DFT results

formula  space group  system  method  remark  result  measured
rock-salt PbTe  Fm-3m  (110) surface, 4.6 Å film  GGA-PBEsol  -  surface energy σ 0.26 J/m2  -
ordered CdSnAs₁.₅P₀.₅  C2, monoclinic  -  PET-OMat-S (machine-learned potential)  -  transverse acoustic velocity vT in polycrystalline form 2.123 km s⁻¹; Debye temperature (elastic) 230.2 K  -
Au2CuSn3  P-31m  Ga substituting for Au (site 1 of 3), 25% Ga  revPBE+D3(BJ)  -  density of electronic states g(E) within roughly 0.4 eV on either side of the Fermi level 0.387 states/eV per atom  -
(001) pyrite-type CuS₂ surface  -  11.5 Å film  LDA  -  surface energy σ 0.40 J/m2  -
skutterudite CoSb₃  -  neutral antimony vacancy (VSb), 32-atom cell  r²SCAN  -  avg. 1NN radial relaxation around the defect (+ outward, − inward) 0.059 Å; maximum atomic displacement in the host lattice 0.378 Å  -
Mg5ZnO6  C2/m  (100) surface, 12.7 Å film  GGA-PBEsol  -  ionisation energy 5.06 eV  -
(112̄0) ordered In₀.₂Ga₀.₄Al₀.₄Sb surface  R3m, rhombohedral  8.9 Å film  LDA  -  ionisation energy 4.86 eV  -
NdRh2Si2  I4/mmm  -  GGA-PBEsol  -  a-axis lattice constant 4.058 Å; c-axis lattice parameter 10.09 Å; crystal density 8.125 g/cm^3; ⟨dNN⟩ 2.539 Å; closest atom–atom distance 2.391 Å  a = 4.059, c = 10.003 Å (diffraction)
Cu3Al  Pmmn  (100) surface, 4.2 Å film  GGA-PBE  -  ⟨dNN⟩ 2.600 Å; distance between the top and bottom atomic planes of the slab 2.196 Å; closest atom–atom distance 2.595 Å  -
LaNbO4  I41/a  (001) surface, 11.7 Å film  r²SCAN  -  calculated minimum vertical band gap 4.386 eV  bulk LaNbO4 (monoclinic fergusonite, C2/c): band gap 4.35 eV (powder, UV-vis diffuse reflectance)
Sc3V3Tl2C2  P-4m2  Au substituting for Tl (next to 8 Sc and 4 V), 12.5% Au  GGA-PBE  -  a-axis lattice constant 4.324 Å; c-axis lattice parameter 8.576 Å; mean dopant–neighbour distance over the 12 closest atoms 3.051 Å; relative change in volume per atom -0.635 %  -
cubic BaCl2  Fm-3m  (111) surface, 4.3 Å film  r²SCAN  -  surface energy σ 0.23 J/m2  -
(111) bcc Au surface  -  8.4 Å film  GGA-PBEsol  -  ⟨dNN⟩ 2.717 Å; distance between the top and bottom atomic planes of the slab 6.855 Å; closest atom–atom distance 2.693 Å  -
(100) CoLiAs surface  P4/nmm, tetragonal  9.4 Å film  r2SCAN+rVV10  -  workfunction 4.31 eV  -
(112̄0) CSi₃ surface  R3m, rhombohedral  8.3 Å film  GGA-PBEsol  -  ⟨dNN⟩ 2.000 Å; distance between the top and bottom atomic planes of the slab 8.001 Å; closest atom–atom distance 1.829 Å  -
ZrFePdSi2  I-4m2  (100) surface, 7.7 Å film  GGA-PBE  doubtful  density of electronic states g(E) within roughly 0.2 eV on either side of the Fermi level 0.867 states/eV per atom  -